DFT results

ZrVMo (space group P3m1) was studied in r²SCAN+rVV10, where its V/N equals 17 Å^3/atom.
ordered CdGe0.5Si0.5As2 (space group I-4) (6 GPa) was studied in DFT-LDA, where its V/N equals 22 Å^3/atom.
In the lab, Cs2LiYCl6 (Fm-3m) shows a volume of 28.82 Å³/atom (diffraction). elpasolite Cs2LiYCl6 was studied in GGA-PBEsol, where its V/N equals 28 Å^3/atom.
Within r²SCAN+D3(BJ)-ATM, ordered BaMgAl2.5Ga0.5 (space group C222) is found to have a V/N of 25 Å^3/atom.
ordered VMo0.5W0.5O5 (space group P-4) was studied in HSE06+D3(BJ) (remark: not the ground state), where its V/N equals 13 Å^3/atom.
LaHf2NbO8 (space group I-4) was studied in r²SCAN+rVV10, where its V/N equals 12 Å^3/atom.
NaLi2MoF6 (space group R-3) (-1.5% uniaxial strain along [0001]) was studied in GGA-PBEsol, where its V/N equals 12 Å^3/atom.
HfSi3O8 (space group Immm) was studied in GGA-PBEsol, where its V/N equals 9 Å^3/atom.